Computed values

Formula; Space group; System; measured; Theory; Result
TiWC; P3m1; -; -; PET-OMat-S (machine-learned potential); "modulus of rigidity (Hill average) 108.8 GPa; VRH Young's modulus 280.8 GPa; C11 424.6 GPa; C12 115.9 GPa; C13 134.9 GPa; C33 389.4 GPa"
NaCl-type cesium hydride; -; -; volume = 32.40 Å³/atom (diffraction); DFT-PBEsol; atomic volume 30.7 A^3/atom
B2 TiRu; -; -; formation enthalpy = -154 kJ/mol (calorimetry); MACE-MPA-0 (machine-learned potential); enthalpy of formation -0.77 eV atom⁻¹
Lu2VPO8; I-4m2; -; -; PET-OMAD-S (machine-learned potential); "modulus of rigidity (Hill average) 50.67 GPa; VRH Young's modulus 134.8 GPa; Γ-point frequency of the computational cell's topmost phonon branch 996.1 cm-1; enthalpy of mixing ΔH_mix from the I41/amd end members LuPO4 and LuVO4 0.783 meV per atom; ν (Hill average) 0.330; polycrystalline longitudinal sound velocity 5.614 km s⁻¹"
HfTiCN; P3m1; -; -; DFT-PBEsol; "C13 117.8 GPa; C33 554.0 GPa; C44 116.4 GPa; isotropically averaged Drude plasma energy 4.388 eV; ωp (basal plane) 3.653 eV; c-axis Drude plasma frequency 5.576 eV"
ε-zirconium dihydride; I4/mmm; under 5 GPa pressure; -; DFT-r2SCAN; "near-Fermi-level density of states (DOS, window half-width ≈ 0.2 eV) 0.182 states/eV per atom; mean carrier speed at the Fermi energy 4.764 10⁵ m/s"
α-Ti; P63/mmc; -2.4% biaxial strain in the (0001) plane; unstrained Ti (P63/mmc): plasma energy = 2.52 eV (Drude fit by eye to infrared optical constants); DFT-PBE; "near-Fermi-level density of states (DOS, window half-width ≈ 0.2 eV) 1.097 states/eV per atom; mean carrier speed at the Fermi energy 2.502 10⁵ m/s; isotropically averaged Drude plasma energy 3.697 eV; ωp (basal plane) 3.555 eV; c-axis Drude plasma frequency 3.965 eV; mean ρ0 × λ over crystal directions 12.09 10⁻¹⁶ Ω m²"
HfTaC2; P4/nmm; -; -; DFT-r2SCAN; enthalpy of formation -0.95 eV atom⁻¹